[PBEsol on rescaled r²SCAN geometries] Ta4N3 in I4/mmm: formation energy = -1.10 eV/atom
[PBEsol on rescaled r²SCAN geometries] N6Ta5 in P63/mcm, #193: formation energy = -1.30 eV/atom
[RPBE on r²SCAN geometries] rhodium monosilicide in Pnma, #62: formation energy = -0.79 eV/atom [experimental value: RhSi (P213): formation enthalpy = -122.17 kJ/mol]
[r²SCAN] titanium disilicide in Cmcm, #63: formation energy = -0.55 eV/atom [experimental value: TiSi2 (Fddd): formation enthalpy = -171 kJ/mol, or -0.591 eV/atom (solute-solvent drop calorimetry)]
[optB86b-vdW on r²SCAN geometries] iridium monosilicide in Pnma, #62: formation energy = -0.65 eV/atom [experimental value: formation enthalpy = -133.89 kJ/mol]